{"formula": "antiperovskite Ca3SnO", "sg": "Pm-3m", "case": "-0.75% biaxial strain in the (001) plane", "xc": "PBEsol", "remark": "without LO-TO splitting", "highest-frequency Γ mode without LO–TO splitting [cm-1]": 320}
{"formula": "zinc-blende iron mononitride", "sg": "F-43m", "xc": "LDA", "remark": "without LO-TO splitting", "highest-frequency Γ mode without LO–TO splitting [cm-1]": 666}
{"formula": "Pb2SbI", "sg": "P3m1", "xc": "PBEsol", "remark": "without LO-TO splitting", "highest-frequency Γ mode without LO–TO splitting [cm-1]": 116}
{"formula": "H2InCrO4", "sg": "Pm", "xc": "MACE-MPA-0 (machine-learned potential)", "remark": "without LO-TO splitting", "highest-frequency Γ mode without LO–TO splitting [cm-1]": 2272}
{"formula": "rutile tungsten dioxide", "xc": "PBEsol", "remark": "without LO-TO splitting", "highest-frequency Γ mode without LO–TO splitting [cm-1]": 750}
{"formula": "LuInGa2O6", "sg": "P-3m1", "xc": "SevenNet-l3i5 (machine-learned potential)", "remark": "without LO-TO splitting", "highest-frequency Γ mode without LO–TO splitting [cm-1]": 641}
{"formula": "Sc2GaN3", "sg": "I4/mmm", "case": "-3.6% uniaxial strain along [001]", "xc": "r2SCAN", "remark": "without LO-TO splitting", "highest-frequency Γ mode without LO–TO splitting [cm-1]": 753}
{"formula": "Ag2In2SeS3", "sg": "C2", "xc": "PBEsol", "remark": "without LO-TO splitting", "highest-frequency Γ mode without LO–TO splitting [cm-1]": 308}
{"formula": "cubic SrNbO3", "case": "-1% uniaxial strain along [110]", "xc": "LDA", "remark": "without LO-TO splitting", "highest-frequency Γ mode without LO–TO splitting [cm-1]": 674}
{"formula": "titanium (Ti)", "sg": "P6/mmm", "case": "at 8 GPa", "xc": "PET-OMAD-S (machine-learned potential)", "remark": "without LO-TO splitting", "highest-frequency Γ mode without LO–TO splitting [cm-1]": 220}
{"formula": "alpha-nickel(II) sulfide", "case": "-1.2% biaxial strain in the (0001) plane", "xc": "PBEsol", "remark": "without LO-TO splitting", "highest-frequency Γ mode without LO–TO splitting [cm-1]": 295, "expt.": "unstrained NiS (R3m): highest zone-centre phonon = 370 cm⁻¹ (Raman)"}
{"formula": "LaYRu4P4", "sg": "C2/m", "xc": "MACE-MPA-0 (machine-learned potential)", "remark": "without LO-TO splitting", "highest-frequency Γ mode without LO–TO splitting [cm-1]": 331}